DFT results

| formula | space group | case | functional | remark | result | measured |
|---|---|---|---|---|---|---|
| MnSi₂ | #139 | - | HSE12s | - | theoretical band gap 0.0 eV | - |
| GaAl₃N₄ | #115 | Hg atom occupying an Al lattice site (site 2 of 2), 1 in 24 | DD-r²SCANH | - | theoretical largest energy gap near the Fermi level 3.362 eV; theoretical electronic gap between occupied and empty levels 1.126 eV; total magnetic moment per cell 1 μ_B; maximum local spin moment 0.176 μ_B | Al0.75Ga0.25N (alloy, wurtzite, P63mc): band gap = 5.25 eV (film, 300 K, deep-UV photoluminescence) |
| Sr₃Cu₉Al₂ | #12 | Ni atom occupying a Cu lattice site (4-fold site), 1 in 18 | r²SCAN+rVV10 | - | substitution energy -0.1 eV | - |
| MgCu2SnSe4 | Pmn21 | (010) surface, 14.0 Å film | HISS+SOC | doubtful: the k-points may have missed a band edge, or a crossing of bands | ionization energy 5.6 eV | - |